According to HSE, Nb2ZrZnO8 in P2/c has a calculated Eg (direct) of 5.01 eV.

According to HSE, BiZn2VO6 in P-1 has a calculated Eg (direct) of 4.08 eV. Experiment gives it a band gap of 2.4 eV (powder, diffuse reflectance).

At the HSE level, Ca6SiO8 in Fm-3m shows a calculated Eg (direct) of 4.52 eV.

At the r²SCAN level, the (150) ZnZr3O surface in Cmcm shows a surface energy of 1.77 J/m².